formula & space group & case & experiment & theory & volume [Å³/atom] \\
\hline
Sc-Ni-Au-Ga compound Sc$_{4}$NiAu$_{2}$Ga & R$\bar{3}$m, No. 166 & - & - & SG4 & 18.0 \\
PdRh$_{3}$Ni$_{4}$As$_{2}$P$_{2}$ & P1, No. 1 & - & - & SevenNet-l3i5 (machine-learned potential) & 13.0 \\
Sn$_{2}$Ge$_{5}$Se$_{3}$Te$_{4}$ & Cm, No. 8 & (100) biaxial strain, ε = +3% & - & SevenNet-l3i5 (machine-learned potential) & 29.4 \\
TaVW2C3 & R3m & - & - & DFT-r2SCAN & 11.2 \\
PbGe3C2 & P3m1 & - & - & PET-OMat-S (machine-learned potential) & 18.4 \\
BaGd$_{2}$Te$_{3}$ (barium gadolinium telluride) & C2/m, No. 12 & - & - & DFT-PBEsol & 32.5 \\
ordered ZnSi$_{0.75}$Ge$_{0.25}$O$_{3}$ & P$\bar{1}$, No. 2 & - & - & DFT-PBEsol & 8.6 \\
AgAlTiSe4 & I-4 & - & - & DFT-HSE06 & 26.7 \\
Pb$_{2}$Al$_{2}$O$_{5}$ (lead aluminum oxide) & Immm, No. 71 & - & - & DFT-r2SCAN & 20.5 \\
Cs$_{3}$Ag$_{2}$I (cesium silver iodide) & P4/mmm, No. 123 & -1.5% [100] uniaxial strain & - & MACE-MPA-0 (machine-learned potential) & 47.2 \\
Rh-Co compound Rh$_{2}$Co & C2/m, No. 12 & +1.5% [010] uniaxial strain & - & DFT-PBEsol & 12.8 \\
Ag-In compound Ag$_{7}$In & Fm$\bar{3}$m, No. 225 & - & - & PET-OMat-S (machine-learned potential) & 18.4 \\
ordered Ta$_{1.5}$Nb$_{0.5}$WAg & Pmm2, No. 25 & at a pressure of 3 GPa & - & HSE12 & 17.1 \\
BaCoZnAl & R3m & - & - & SevenNet-0 (machine-learned potential) & 23.0 \\
Li$_{2}$CdPbO$_{4}$ (lithium cadmium lead oxide) & P2/m, No. 10 & - & - & DFT-r2SCAN & 11.6 \\
CdAlF5 & Immm & - & - & PET-MAD-S 1.6 (machine-learned potential) & 13.1 \\
Zr$_{2}$CdN (zirconium cadmium nitride) & Cmcm, No. 63 & - & - & DFT-PBEsol & 16.5 \\
Li-Nb-Pt-Zn compound LiNbPtZn & F$\bar{4}$3m, No. 216 & - & - & PET-OMat-S (machine-learned potential) & 14.9 \\
Sr2LuInTe4 & P2/m & - & - & DFT-PBEsol & 33.2 \\
Hg2STe & R3m & - & - & DFT-r2SCAN & 30.7 \\
Co3Ga2In2 & R-3m & -0.75% biaxial strain in the (10-10) plane & - & DFT-r2SCAN & 14.6 \\
NbMo$_{3}$SSe$_{7}$ & P3m1, No. 156 & (0001) biaxial strain, ε = -1.6% & - & r²SCAN+rVV10 & 20.2 \\
AgZnBi & C2/m & -1.2% biaxial strain in the (010) plane & - & DFT-r2SCAN & 22.4 \\
Br$_{2}$Cl$_{2}$CsY & R3m & - & - & DFT-PBEsol & 33.1 \\
AgCuHgGeSe4 & Ama2 & -1.2% uniaxial strain along [100] & - & CHGNet 0.3.0 (machine-learned potential) & 25.8 \\
ordered InP$_{0.5}$As$_{0.5}$ & P3m1, No. 156 & - & - & MACE-MPA-0 (machine-learned potential) & 28.1 \\
Mg6SSeTe4 & P3m1 & - & - & DFT-r2SCAN & 30.4 \\
C$_{13}$H$_{16}$Ru & P2$_{1}$2$_{1}$2$_{1}$, No. 19 & at a pressure of 2 GPa & C13H16Ru (P212121) at ambient pressure: volume 8.90 Å³/atom (150 K, diffraction) & PET-MAD-S 1.6+D3(BJ) (machine-learned potential) & 7.4 \\
CaPdPtGe$_{2}$ (calcium palladium platinum germanide) & I$\bar{4}$m2, No. 119 & - & - & DFT-HSE06 & 18.9 \\
Mo-V compound Mo$_{5}$V$_{3}$ & Cmmm, No. 65 & - & - & MACE-MPA-0 (machine-learned potential) & 14.9 \\
Co-Ni-Cu compound CoNi$_{3}$Cu$_{2}$ & P3m1, No. 156 & -1.2% [11$\bar{2}$0] uniaxial strain & - & PET-OMat-S (machine-learned potential) & 11.0 \\
Sr$_{2}$CdH$_{6}$ (strontium cadmium hydride) & P$\bar{3}$m1, No. 164 & - & - & DFT-PBEsol & 12.1 \\